First-principles data

Sb2Se3 in P21/m, (010) surface, 4.0 Å film | HISS | ionization energy 6.0 eV; vs experiment: Sb2Se3 (orthorhombic, Pbnm setting, Pnma): ionisation energy = 5.13 eV ((100) face, XPS valence band edge and secondary electron cut-off)
rhodochrosite (MnCO3) in R-3c, neutral C vacancy, 40-atom cell | HSE06 hybrid DFT (remark: doubtful) | theoretical widest gap near the Fermi level 1.889 eV
Nb5Ru6Pt in #12, point defect Ta_Nb (site 3 of 3), 1 of 10 replaced | DFT (PBEsol) | density of states within about 0.4 eV of the Fermi level 0.745 states/eV per atom
V7Rh in #139 | SevenNet-0 (machine-learned potential) | bulk modulus 200 GPa
Al7P6As in R3m, neutral Al vacancy (site 6 of 7), 56-atom cell, from the pure elements | r2SCAN meta-GGA | formation energy 5.3 eV
CrAg8 in #139 | PET-OMat-S (machine-learned potential) | elastic constant C44 35.84 GPa | Poisson's ratio (Hill average) 0.371 | longitudinal speed of sound in a polycrystal 3.474 km/s | transverse speed of sound in a polycrystal 1.574 km/s | elastic Debye temperature 202.8 K
AlP3, (10-11) thin film, thickness t ≈ 10 Å | DFT (PBEsol) | ionization energy 4.6 eV
Pt4In, (100) thin film, ~9 Å thick ({310} of the parent cubic lattice), outermost Pt replaced by Ni | r2SCAN meta-GGA | net magnetic moment 0.2 μB/atom
InAl2N3 in #146, neutral point defect Al_In (site 2 of 2), 24-atom supercell, referenced to the pure elements | BLYP (remark: doubtful: it includes the strain energy of another functional's geometry) | formation energy -4.4 eV
HfNbNiGe2 in #12, point defect Pt_Ni, 1 of 6 replaced | AM05 | density of states within about 0.4 eV of the Fermi level 0.501 states/eV per atom
Y4HfN5 in #87, (110) face, film thickness 5.3 Å | HSE06 hybrid DFT | work function 2.3 eV
Mo2AlC in R3m, Ta substituting for Mo (site 2 of 2), 1 in 14 | rev-vdW-DF2 (remark: doubtful: it includes the strain energy of another functional's geometry) | substitution energy -0.6 eV
MgCd2O3 in Cmc21, (100) surface, 10.5 Å film | r²SCAN+D3(BJ) | surface energy 1.2 J/m2
Mg4ScSe5 in #139, (100) face, film thickness 7.7 Å | r2SCAN meta-GGA | theoretical band gap 0.0 eV
KCrS2 in #164, (11-20) face, film thickness 7.2 Å | r2SCAN meta-GGA | theoretical band gap 0.5 eV
Fe2CuAl3, (110) film, about 8 Å thick, with Mn for the outermost Cu | r2SCAN meta-GGA | net magnetic moment 1.0 μB/atom
Ba2NbO4 in #139 | MACE-MPA-0 (machine-learned potential) (remark: without LO-TO splitting) | highest zone-center phonon frequency 472 cm-1
In2GaAs2Sb in Pmm2 | HSE06 hybrid DFT | theoretical gap between filled and empty levels 0.168 eV
ordered Mg0.25Cd0.5Hg0.25Te in #156, (11-20) face, film thickness 11.5 Å | N12-SX | ionization energy 5.5 eV
InGaNAs in #25 | r2SCAN meta-GGA | density of states within about 0.4 eV of the Fermi level 0.140 states/eV per atom
V5Mo3 in #123, (110) face, film thickness 6.4 Å | r2SCAN meta-GGA (remark: doubtful) | density of states within about 0.2 eV of the Fermi level 1.074 states/eV per atom
PdPtSb2 in P-3m1, (10-10) surface, 3.6 Å film | DFT (PBEsol) | surface energy 0.8 J/m2
NaRhSe2 in R3m | DFT (PBEsol) | formation energy -0.7 eV/atom
Ba2HgAsBi in #36, (100) face, film thickness 7.2 Å | HSE06 hybrid DFT | ionization energy 3.7 eV